BiSbSe2Te (space group R3m), +1% uniaxial strain along [1-100] by PBE+D3(BJ) => volume per atom 29 Å³ per atom
W2Ta5C7 (space group R-3m), at 2.5 GPa by DFT (PBE) => volume per atom 11 Å³ per atom
B1 magnesium monoxide, -1.5% uniaxial strain along [110] by DFT (PBE) => volume per atom 9 Å³ per atom; vs experiment: unstrained MgO (Fm-3m): volume 9.34 Å³/atom (296 K, diffraction)
InCdScO4 (space group R3m) by PET-MAD-S 1.6 (machine-learned potential) => volume per atom 14 Å³ per atom
MoWSi4 (space group P2), -0.8% biaxial strain in the (010) plane by DFT (PBEsol) => volume per atom 13 Å³ per atom
Al2LuYO6 (space group Pmma) by DFT (PBE) => volume per atom 10 Å³ per atom
Na2TaNbO6 (space group Fm-3m), at 12 GPa by DFT (PBEsol) => volume per atom 12 Å³ per atom
Sn2HfSr3O9 (space group P4/mmm) by DFT (PBE) => volume per atom 14 Å³ per atom
SiGe (space group P-3m1) by GFN1-xTB (tight binding) => volume per atom 23 Å³ per atom
Ni3Co3Cu2 (space group P4mm) by SevenNet-l3i5 (machine-learned potential) => volume per atom 11 Å³ per atom
NbTaHfN3 (space group P21/m), -1.6% uniaxial strain along [100] by PET-OMat-S (machine-learned potential) => volume per atom 11 Å³ per atom
BaSrTi2O6 (BST 50/50) (space group R3m), +1.5% biaxial strain in the (0001) plane by DFT (PBEsol) => volume per atom 13 Å³ per atom
Ti2SO (space group Imm2), +1% uniaxial strain along [100] by DFT (PBEsol) => volume per atom 12 Å³ per atom
Cd5SeTe4 (space group I4/mmm) by DFT (PBEsol) => volume per atom 26 Å³ per atom
Cd2SeTe (space group P-4m2) by DFT (PBE) => volume per atom 33 Å³ per atom
SnSi4C5 (space group P3m1), +3% uniaxial strain along [11-20] by PBE+D3(BJ) => volume per atom 12 Å³ per atom
GaBNAs (space group P-6m2), at 2 GPa by r2SCAN+D3(BJ) => volume per atom 16 Å³ per atom
AgTh2 (space group I4/mcm) by DFT (PBEsol) => volume per atom 27 Å³ per atom; vs experiment: volume 28.06 Å³/atom (diffraction)
Ruddlesden-Popper barium orthoplumbate by PET-OMat-S (machine-learned potential) => volume per atom 18 Å³ per atom; vs experiment: volume 17.44 Å³/atom (diffraction)
BiNaTe2 (space group P4/mmm) by DFT (PBEsol) => volume per atom 31 Å³ per atom
SnHf3O8 (space group P2/m) by MACE-MPA-0 (machine-learned potential) => volume per atom 13 Å³ per atom
HoV4B (space group P6/mmm) by DFT (PBE) => volume per atom 15 Å³ per atom
wurtzite-derived WZn3N4, -2.4% biaxial strain in the (100) plane by DFT (PBEsol) => volume per atom 12 Å³ per atom
Sn3Si5 (space group R3m) by SevenNet-0 (machine-learned potential) => volume per atom 26 Å³ per atom